{"compound": "Pt2GeSi", "space_group": "Pmn21", "system": "-1.5% biaxial strain parallel to (010)", "method": "AM05", "remark": "doubtful: the k-mesh, or the interpolation on it, may be too coarse", "density of states within about 0.2 eV of the Fermi energy [states/eV per atom]": 0.248}
{"compound": "stannous telluride (SnTe)", "space_group": "R-3m", "system": "fixed GeTe cell", "method": "DFT (PBE)", "remark": "doubtful", "density of states within about 0.2 eV of the Fermi energy [states/eV per atom]": 0.138}
{"compound": "Hf4C3N", "space_group": "Pm-3m", "method": "r2SCAN meta-GGA", "density of states within about 0.2 eV of the Fermi energy [states/eV per atom]": 0.151, "polycrystalline shear modulus in the Voigt-Reuss-Hill approximation [GPa]": 210.1, "Hill Young's modulus E_H [GPa]": 498.5, "c11 [GPa]": 563.7, "c12 [GPa]": 115.7, "c44 [GPa]": 201.2}
{"compound": "NbTaCSi", "space_group": "R3m", "system": "2.5 GPa", "method": "r2SCAN meta-GGA", "density of states within about 0.2 eV of the Fermi energy [states/eV per atom]": 0.631, "mean Fermi velocity ⟨v_F⟩ [10⁵ m/s]": 5.146}
{"compound": "Si5C3Ge2", "space_group": "Imm2", "method": "DFT (PBE)", "density of states within about 0.2 eV of the Fermi energy [states/eV per atom]": 0.151}
{"compound": "rocksalt nickelous oxide", "system": "-2.4% biaxial strain parallel to (001)", "method": "WC", "remark": "doubtful", "density of states within about 0.2 eV of the Fermi energy [states/eV per atom]": 0.954, "mean Fermi velocity ⟨v_F⟩ [10⁵ m/s]": 4.077}
{"compound": "Ru2Si", "space_group": "P63/mmc", "system": "at 6 GPa", "method": "r2SCAN meta-GGA", "density of states within about 0.2 eV of the Fermi energy [states/eV per atom]": 1.237}
{"compound": "hexagonal close-packed nickel", "method": "RPBE", "density of states within about 0.2 eV of the Fermi energy [states/eV per atom]": 2.115, "spin polarization around the Fermi energy [%]": -83.68, "largest on-site spin moment [μB]": 0.642, "lab value": "Ni (fcc, Fm-3m): ordered moment = 0.6 μB (for Ni, 0 K, neutron diffraction)"}
{"compound": "Zr2CoNiIn", "space_group": "Cmmm", "system": "+1.5% biaxial strain parallel to (001)", "method": "DFT (PBEsol)", "density of states within about 0.2 eV of the Fermi energy [states/eV per atom]": 0.633, "strain energy [meV atom⁻¹]": 4.267, "mean biaxial stress (tension positive) [GPa]": 2.968}
{"compound": "TaNbN2", "space_group": "P-6m2", "method": "r2SCAN meta-GGA", "density of states within about 0.2 eV of the Fermi energy [states/eV per atom]": 0.046}
{"compound": "KPb2", "space_group": "Fd-3m", "method": "r2SCAN meta-GGA", "remark": "doubtful", "density of states within about 0.2 eV of the Fermi energy [states/eV per atom]": 0.822}
{"compound": "Sn3Ge7", "space_group": "R3m", "method": "SCAN", "remark": "doubtful", "density of states within about 0.2 eV of the Fermi energy [states/eV per atom]": 0.043}
{"compound": "cobalt metal (Co)", "space_group": "Fd-3m", "method": "DFT (PBEsol)", "density of states within about 0.2 eV of the Fermi energy [states/eV per atom]": 1.247, "spin polarization around the Fermi energy [%]": -74.13, "largest on-site spin moment [μB]": 1.769, "lab value": "Co (P63/mmc): ordered moment = 1.71 μB (powder, for Co)"}
{"compound": "SrFe2ZrO6", "space_group": "P4/mmm", "method": "DFT-LDA", "density of states within about 0.2 eV of the Fermi energy [states/eV per atom]": 0.566, "spin polarization around the Fermi energy [%]": -53.48, "largest on-site spin moment [μB]": 1.692}
{"compound": "Zr2SeTe3", "space_group": "P3m1", "method": "rev-vdW-DF2", "remark": "doubtful", "density of states within about 0.2 eV of the Fermi energy [states/eV per atom]": 0.303}
{"compound": "WMo6", "space_group": "Fmmm", "method": "r2SCAN+rVV10", "density of states within about 0.2 eV of the Fermi energy [states/eV per atom]": 0.518}
{"compound": "bismuth disulfide (BiS2)", "space_group": "P-3m1", "method": "DFT-LDA", "density of states within about 0.2 eV of the Fermi energy [states/eV per atom]": 0.778, "mean Fermi velocity ⟨v_F⟩ [10⁵ m/s]": 4.854}
{"compound": "CdCuO2", "space_group": "P4/mmm", "method": "rev-vdW-DF2", "remark": "doubtful", "density of states within about 0.2 eV of the Fermi energy [states/eV per atom]": 0.194}
{"compound": "PdNiSi", "space_group": "F-43m", "method": "r2SCAN meta-GGA", "density of states within about 0.2 eV of the Fermi energy [states/eV per atom]": 0.558, "mean Fermi velocity ⟨v_F⟩ [10⁵ m/s]": 7.269}
{"compound": "titanium(III) nitride (TiN)", "space_group": "P63/mmc", "method": "DFT (PBE)", "density of states within about 0.2 eV of the Fermi energy [states/eV per atom]": 0.374}
{"compound": "NiCu3", "space_group": "C2/m", "system": "+1.5% biaxial strain parallel to (001)", "method": "DFT (PBE)", "density of states within about 0.2 eV of the Fermi energy [states/eV per atom]": 0.522}
{"compound": "Li2SrGa2", "space_group": "I4/mmm", "system": "+3% biaxial strain in the (001) plane", "method": "DFT (PBEsol)", "density of states within about 0.2 eV of the Fermi energy [states/eV per atom]": 0.320, "strain energy [meV atom⁻¹]": 6.588, "mean biaxial stress (tension positive) [GPa]": 1.655}
{"compound": "Pt3Al", "space_group": "Pm-3m", "system": "-1.5% [110] uniaxial strain", "method": "RPBE", "density of states within about 0.2 eV of the Fermi energy [states/eV per atom]": 0.661, "mean Fermi velocity ⟨v_F⟩ [10⁵ m/s]": 3.907}
{"compound": "SrZn2Ge2", "space_group": "I4/mmm", "system": "-2% [100] uniaxial strain", "method": "DFT (PBEsol)", "density of states within about 0.2 eV of the Fermi energy [states/eV per atom]": 0.255, "strain energy [meV atom⁻¹]": 2.307, "uniaxial stress (tension positive) [GPa]": -1.936}